Na4HF3 [Pm-3m] was studied in DFT-PBEsol, where its cell volume per atom equals 13 Å³/atom.
Within DFT-PBE, a (0001)-oriented surface of α-Al2O3 [R-3c] (10.8 Å thick) is found to have an EA of 1.7 eV. In experiments on Al2O3 (amorphous), the electron affinity is 3 eV.
Within DFT-PBEsol, an In dopant on a Sn site (InSn) (site 2 of 2) in Ag5CuSn2 [Pm] (substituted fraction x = 1/8) is found to have a substitutional energy of -0.2 eV.
Within PBE+D3, an atomically thin sheet of BiSbSeTe2 [C2/m] (2L) is found to have a cleavage energy Ecl of 0.4 J/m².
The (100) surface of NbMo2 [Fmmm] (6.4 Å film) was studied in WC, where its work function equals 3.3 eV.
Within DFT-r2SCAN, a sheet of GeS is found to have a highest Gamma-point phonon wavenumber of the calculated cell of 354.9 cm⁻¹.
Within DFT-PBEsol, an Au dopant on a Zn site (AuZn) in ordered Mg0.5Zn0.5O [R-3m] (6.25% Au doping, in-plane biaxial strain of -1.5%, (0001) orientation (pseudocubic {111})) is found to have an a-axis lattice constant of 2.962 Å, a cell length c of 14.87 Å, a ⟨dNN⟩ (dopant site, 6-fold coordination) of 2.257 Å and a relative change in volume per atom of 0.865 %.
Within DFT-r2SCAN, a (10-10)-oriented surface of Cr2GaC MAX phase (7.4 Å thick) (remark: doubtful) is found to have a work function of 4.2 eV.
Within PET-OMAD-S (machine-learned potential), a (100)-oriented surface of PtNiGe2 [Pmn21] (3.6 Å thick) is found to have a surface formation energy of 1.2 J/m².
Within DFT-PBE, Zn2SO [P-4m2] is found to have an elastic Debye temperature θD of 365.6 K.
A (11-20)-oriented surface of CuPt-type GaAs0.5Sb0.5 (8.5 Å thick) was studied in PET-MAD-S 1.6 (machine-learned potential), where its surface formation energy equals 0.6 J/m².
Within DFT-HSE06, Ga substituting for Si (site 1 of 2) in HfSiC2 [P3m1] (12.5% Ga) is found to have a calculated energy gap between occupied and unoccupied states of 0.000 eV and a largest atomic spin magnetic moment of 0.140 μ_B.
Within DFT-PBE, the neutral Al vacancy (VAl) (site 1 of 6) in Al3PAs2 [P3m1] (36 atoms per supercell) (remark: doubtful: the moment doesn't fit the electron count, so bands are partly filled on this k-mesh) is found to have a total spin magnetic moment of the cell of 1.494 μ_B and a largest atomic spin magnetic moment of 0.192 μ_B.
Within PET-OMAD-S (machine-learned potential), hcp Zn [P63/mmc] is found to have a cell volume per atom of 14 Å³/atom. Experimentally, it has a volume of 15.21 Å³/atom (diffraction).
Within DFT-PBE, a (11-20)-oriented surface of ordered Cd0.8Hg0.2S [R3m] (4.2 Å thick) is found to have an avg. NN distance rNN of 2.483 Å, a slab thickness d between the centres of the outermost atoms of 2.522 Å and a min. internuclear distance of 2.481 Å.
Within DFT-PBE, a (10-10)-oriented surface of TiN [P63/mmc] (5.0 Å thick) is found to have a work function of 3.2 eV. In the lab, TiN (Fm-3m) shows a work function of 4.7 eV.
Within MACE-MPA-0+D3(BJ) (machine-learned potential), the neutral Cd vacancy (VCd) (site 5 of 5) in Cd5ZnSSe5 [Pm] (24-atom cell, chemical potentials of the pure elements) is found to have a formation enthalpy of 2.3 eV.
Within DFT (LDA), a neutral P-on-Sb antisite in In2PSb [P3m1] (36-atom cell) is found to have a density of electronic states g(E) within roughly 0.4 eV on either side of the Fermi level of 0.058 states/eV per atom.
Cd2P3I [C2/c] was studied in SCAN, where its calculated bandgap equals 1.5 eV. As measured, it has a band gap of 1.74 eV (powder).
A (100)-oriented surface of WGe2 [I4/mmm] (6.7 Å thick) was studied in DFT-PBEsol (remark: doubtful: it includes the strain energy of another functional's geometry), where its surface formation energy equals 2.3 J/m².
A (11-20)-oriented surface of ordered PbS0.5Se0.25Te0.25 [R3m] (11.0 Å thick) was studied in BLYP, where its EA equals 3.4 eV.
The (110) surface of chalcopyrite AgGaS2 [I-42d] (4.0 Å film) was studied in DFT-PBE (remark: doubtful: it includes the strain energy of another functional's geometry), where its surface formation energy equals 0.2 J/m².
Within DFT-r2SCAN, the (110) surface of cubic BAs [F-43m] (11.8 Å film) is found to have an EA of 4.9 eV.
Within DFT (LDA), InGa2As3 [Cm] is found to have a cell volume per atom of 24 Å³/atom.